When CsKS [R-3m] is calculated with LDA, the modulus of rigidity (Hill average) is 7.57 GPa, the modulus of elasticity (Hill average) is 20.28 GPa, the elastic stiffness constant C11 is 29.74 GPa, the elastic stiffness constant C12 is 16.03 GPa and the elastic stiffness constant C13 is 17.47 GPa.
We ran r2SCAN on zinc-blende boron nitride (+2% uniaxial deformation along [001], cell otherwise fixed) (remark: without LO-TO splitting) and found that its highest phonon wavenumber at q = 0 (without LO–TO splitting) is 1022 cm^-1. Experiment gives unstrained BN (F-43m) a highest zone-centre phonon of 1054 cm⁻¹.
We ran MACE-MPA-0 (machine-learned potential) on YHfRuIr [I4/mmm] and found that its bulk elastic modulus is 161 GPa.
We ran HISS+SOC on TiRu3 [Pm-3m] and found that its lowest Γ-point phonon frequency excluding acoustic modes (imaginary reported as negative) is 112.5 cm^-1.
When ordered Sr0.8Ca0.2S [I4/mmm] is calculated with r2SCAN+D4, the direction-averaged hole mass m_h (harmonic mean) is 0.567 mₑ.
When ScNiCoIn [F-43m] is calculated with PET-OMat-S (machine-learned potential), the polycrystalline longitudinal sound velocity is 5.003 km s⁻¹, the aggregate shear-wave velocity V_S is 2.708 km s⁻¹ and the Debye temperature from elastic constants is 362.2 K.
We ran SOGGA on gamma′-trinickel aluminide [Pm-3m] and found that its density of states N(E) averaged over approximately E_F ± 0.2 eV is 0.901 states/eV per atom, its average Fermi velocity is 2.376 10⁵ m/s, its spin polarisation in the vicinity of the Fermi level is -38.19 % and its maximum spin magnetic moment on a single atom is 0.246 Bohr magnetons. In the lab, Ni3Al (Pm-3m) shows an ordered moment of 0.075 μB (cubic Cu3Au type (L1_2), for Ni, magnetisation).
We ran r2SCAN on ZrGaCd2 [I4/mmm] and found that its formation energy per atom is -0.17 eV/atom.
When ScAuO2 [R-3m] is calculated with r2SCAN, the direction-averaged hole mass m_h (harmonic mean) is 0.414 mₑ, the modulus of rigidity (Hill average) is 43.70 GPa, the modulus of elasticity (Hill average) is 119.5 GPa, the elastic stiffness constant C11 is 214.2 GPa and the elastic stiffness constant C12 is 75.37 GPa.
When ScRhNiIn [F-43m] is calculated with PBEsol, the density of states N(E) averaged over approximately E_F ± 0.2 eV is 0.757 states/eV per atom and the average Fermi velocity is 4.093 10⁵ m/s.
We ran r2SCAN on Ni2CuAl [P4/mmm] and found that its formation energy per atom is -0.40 eV/atom. As measured, Ni2CuAl (alloy, Pm-3m) has a formation enthalpy of -155.6 kJ/mol (high-temperature direct reaction calorimetry).
We ran HSE06 on Rh3Cu6InSn2 [C2/m] and found that its density of states N(E) averaged over approximately E_F ± 0.4 eV is 0.324 states/eV per atom.